Calculated properties

r2SCAN+rVV10 predicts that Ba4BiSe2 (space group I41/amd) has a V/N of 42 Å³ per atom.
r²SCAN gives LaUS3 (space group Pnma) a V/N of 24 Å³ per atom.
r2SCAN+rVV10 predicts that Cs2BaI2Cl2 (space group I4/mmm) has a V/N of 48 Å³ per atom.
r²SCAN gives Mg3Ir3Ga2 (space group Immm) a V/N of 15 Å³ per atom.
r2SCAN+U gives NiSe2O5 (space group Pbcn) a V/N of 13 Å³ per atom.
r²SCAN predicts that Ac2MnN4 (space group P21/m) has a V/N of 17 Å³ per atom.
r²SCAN gives SrAu4Ge3 (space group P4/mmm) a V/N of 21 Å³ per atom.
r2SCAN+rVV10 predicts that K2TlBSe3 (space group P21/m) has a V/N of 29 Å³ per atom.
r²SCAN predicts that LiMgAuS2 (space group Pccm) has a V/N of 20 Å³ per atom.
r2SCAN+rVV10 gives C16H13Br2ClN2O3 (space group P21) a V/N of 11 Å³ per atom.
r2SCAN+rVV10 predicts that Cs2SrCdSb2 (space group Pmc21) has a V/N of 37 Å³ per atom.
r2SCAN+rVV10 gives Ba3In2I8 (space group C2/m) a V/N of 50 Å³ per atom.
r²SCAN predicts that Ba8RhPt2Au (space group P2/m) has a V/N of 44 Å³ per atom.
r²SCAN gives Y4Co2InGe4 (space group C2/m) a V/N of 20 Å³ per atom.
r²SCAN predicts that VCr (space group Imma) has a V/N of 13 Å³ per atom.
r2SCAN+rVV10 gives UOBr3 (space group C2/m) a V/N of 28 Å³ per atom.
r²SCAN predicts that MgMnZn6 (space group Pmm2) has a V/N of 15 Å³ per atom.
r²SCAN gives MgPtAl3 (space group P21/m) a V/N of 18 Å³ per atom.
r2SCAN+rVV10 predicts that Rb2PbUSe4 (space group P2/m) has a V/N of 32 Å³ per atom.
r²SCAN predicts that Y5Co2Ge (space group I4/mcm) has a V/N of 24 Å³ per atom.
r²SCAN predicts that Ti3Pd2Al (space group Cmmm) has a V/N of 16 Å³ per atom.
r²SCAN gives Ni5Pt6 (space group P2/m) a V/N of 14 Å³ per atom.
r2SCAN+rVV10 predicts that Cs2InAmI6 (space group Fm-3m) has a V/N of 48 Å³ per atom.
r²SCAN predicts that Na3Ba4Mg (space group P4/mmm) has a V/N of 50 Å³ per atom.
r²SCAN gives Li2BaSi (space group Pmmn) a V/N of 25 Å³ per atom. When Li2BaSi (Pmmn) is measured, the volume is 25.00 Å³/atom (diffraction).
r²SCAN predicts that Ta6NbRu3 (space group P21/m) has a V/N of 17 Å³ per atom.
r²SCAN predicts that Sc3PtGa3 (space group C2/m) has a V/N of 19 Å³ per atom.
r²SCAN gives TlGeSbO6 (space group P-31c) a V/N of 12 Å³ per atom.
r2SCAN+U predicts that NaPuMo2O8 (space group I-4) has a V/N of 13 Å³ per atom.
r2SCAN+rVV10 gives C12H8BrF3N2O3 (space group P-1) a V/N of 10 Å³ per atom.
r2SCAN+rVV10 gives Sr3Sb2 (space group I-42d) a V/N of 38 Å³ per atom.
r²SCAN gives crocoite (PbCrO4) a V/N of 15 Å³ per atom. In the lab, it shows a volume of 14.62 Å³/atom (diffraction).